Ca2AuCu3 (Cm) was studied in HSE06, where its near-Fermi-level density of states (DOS, window half-width ≈ 0.2 eV) equals 0.312 states/eV per atom.

Within HSE06+D3(BJ), orthorhombic GaInS$_{3}$ (Cmc2$_{1}$, No. 36) is found to have a lowest Γ-point phonon frequency excluding acoustic modes (imaginary reported as negative) of 44.74 cm⁻¹.

Within r2SCAN, hexagonal Mo$_{3}$Ta$_{4}$ (P6/mmm, No. 191) is found to have a phonon-limited basal-plane resistivity at 300 K of 54.41 μΩ-cm, a ρ$_{c}$ (phonon-limited, 300 K) of 48.62 μΩ-cm, an e-ph coupling constant of 0.779 and an electron mean free path λ (300 K) of 2.962 nm.

Within HSE06, Ga3AlSb3As (Cm) is found to have a D$_{calc}$ of 5.122 g/cm³, an average nearest-neighbour interatomic distance of 2.550 Å, a lattice parameter along the a axis of 8.531 Å, a cell parameter along the b axis of 8.533 Å, a c lattice constant of 7.381 Å and a lattice parameter β (conventional cell) of 125.3 °.

Within r²SCAN-L, tetragonal ordered AuBr$_{0.5}$I$_{0.5}$ (P$\bar{4}$2$_{1}$m, No. 113) is found to have a directionally averaged hole effective mass (harmonic mean) of 0.635 mₑ.

Within LAK, cubic Al$_{3}$GeRu$_{4}$ (Im$\bar{3}$m, No. 229) is found to have a formation energy of -0.66 eV/atom.

cubic AlMgZn (F$\bar{4}$3m, No. 216) was studied in AM05, where its lowest Γ-point phonon frequency excluding acoustic modes (imaginary reported as negative) equals 221.0 cm⁻¹.

chalcopyrite AgAlS$_{2}$ (biaxial ε$_{∥}$ = +2.4%, (001) plane) was studied in r2SCAN, where its atomic volume equals 21.4 A^3/atom. In the lab, unstrained AgAlS2 (I-42d) shows a volume of 20.80 Å³/atom (diffraction).

orthorhombic Cd$_{2}$HgTe$_{3}$ (Imm2, No. 44) was studied in revTPSS, where its calculated VBM–CBM gap equals 0.35 eV.

D03 Mg3Y (Fm-3m) was studied in r2SCAN, where its near-Fermi-level density of states (DOS, window half-width ≈ 0.2 eV) equals 0.426 states/eV per atom, its Fermi velocity averaged over the Fermi surface equals 6.820 10⁵ m/s, its direction-averaged Drude plasma frequency equals 4.697 eV and its (ρλ)_avg over directions equals 15.45 10⁻¹⁶ Ω m².

Within PBEsol, orthorhombic Cd$_{2}$MgSe$_{5}$Zn$_{2}$ (Imm2, No. 44) is found to have a formation energy of -0.72 eV/atom.

Within PBEsol, tetragonal ScSi$_{2}$ (I4$_{1}$/amd, No. 141) (in the unit cell of YSi$_{2}$) is found to have a near-Fermi-level density of states (DOS, window half-width ≈ 0.2 eV) of 0.501 states/eV per atom, a direction-averaged Drude plasma frequency of 5.032 eV, a basal-plane Drude plasma energy ħω_p of 4.566 eV, a Drude plasma frequency for light polarized along c of 5.852 eV, a (ρλ)_avg over directions of 12.10 10⁻¹⁶ Ω m² and a ρλ perpendicular to the c-axis of 13.70 10⁻¹⁶ Ω m².

tetragonal BiInPt$_{2}$Ti$_{2}$ (I$\bar{4}$2d, No. 122) was studied in PBEsol, where its calculated VBM–CBM gap equals 0.69 eV.

Within HISS+SOC, trigonal Al$_{3}$AsGaSb$_{3}$ (P3m1, No. 156) is found to have a calculated lowest direct band-gap energy E$_{dir}$ of 0.259 eV.

tetragonal GaMgNi (I4mm, No. 107) was studied in PBEsol, where its calculated VBM–CBM gap equals 0.00 eV.

orthorhombic CaCdHf$_{2}$O$_{6}$ (Imm2, No. 44) was studied in DD-PBE0, where its calculated lowest direct band-gap energy E$_{dir}$ equals 5.018 eV.

Within HISS+SOC, tetragonal CuPd (P4/mmm, No. 123) (in the unit cell of AuCu) is found to have a calculated VBM–CBM gap of 0.00 eV. In experiments on unstrained CuPd (Pm-3m), the band gap is 0 eV (metallic, no gap).

Within PBEsol, rhombohedral Hg$_{3}$S$_{3}$SeZn (R3m, No. 160) is found to have a C44 of 15.45 GPa, a Hill-averaged Poisson ratio of 0.370, a longitudinal wave speed c$_{L}$ in a polycrystal of 3.412 km/s, a transverse sound velocity v$_{t}$ of the polycrystalline aggregate of 1.552 km/s and a Debye temperature from elastic wave velocities of 178.9 K.

cubic Cs$_{2}$F$_{6}$KMo (Fm$\bar{3}$m, No. 225) was studied in revTPSS, where its magnetic moment per atom equals 0.30 μB/atom.

Ir3Si2Al (P4/mmm) was studied in PBEsol, where its lowest Γ-point phonon frequency excluding acoustic modes (imaginary reported as negative) equals 36.36 cm⁻¹.

MoNiSi2 (P4/nmm) was studied in r2SCAN, where its near-Fermi-level density of states (DOS, window half-width ≈ 0.2 eV) equals 0.223 states/eV per atom.

Within PBEsol, hexagonal GaHf$_{4}$N$_{2}$Zn (P$\bar{6}$m2, No. 187) is found to have a bulk modulus K of 163 GPa.

TiTa3Si2 (Fmm2) (+1.5% biaxial strain in the (001) plane, other dimensions held) was studied in HSE06, where its lowest Γ-point phonon frequency excluding acoustic modes (imaginary reported as negative) equals 107.9 cm⁻¹.

Within DD-RSH-CAM, InSeF (C2/m) is found to have a calculated lowest direct band-gap energy E$_{dir}$ of 2.919 eV.